Simulation summary

TM predicts that zinc-blende GaN in F-43m (+1.5% uniaxial strain along [111]) has a cell volume per atom of 11.5 A^3/atom. Measurements on unstrained GaN (P63mc) find a volume of 11.52 Å³/atom (diffraction).
DFT-r2SCAN predicts that orthorhombic RbKAu2SeS in Amm2 has a cell volume per atom of 30.4 A^3/atom.
r²SCAN+D3(BJ) predicts that monoclinic Cu3AuF8 in C2/m (remark: not the ground state) has a cell volume per atom of 12.4 A^3/atom.
mBEEF predicts that Cu2ZnZrS2Te2 in Fmm2 (at 4 GPa) has a cell volume per atom of 22.0 A^3/atom.
DFT (LDA) gives CsCl-type MnPd (+1% biaxial strain in the (110) plane) (remark: not the ground state) a cell volume per atom of 14.0 A^3/atom. In the lab, unstrained MnPd (Pm-3m) shows a volume of 15.63 Å³/atom (diffraction).
DFT-r2SCAN predicts that cubic Zr3N4 (+0.5% biaxial strain in the (110) plane) has a cell volume per atom of 11.2 A^3/atom. Experiment gives unstrained Zr3N4 (I-43d) a volume of 10.94 Å³/atom (diffraction).
revTPSS gives orthorhombic Li2TaNbO6 in Amm2 (-0.5% biaxial strain in the (001) plane) a cell volume per atom of 14.3 A^3/atom.
DFT (LDA) gives monoclinic PNO2Cl6 in C2/m a cell volume per atom of 19.0 A^3/atom.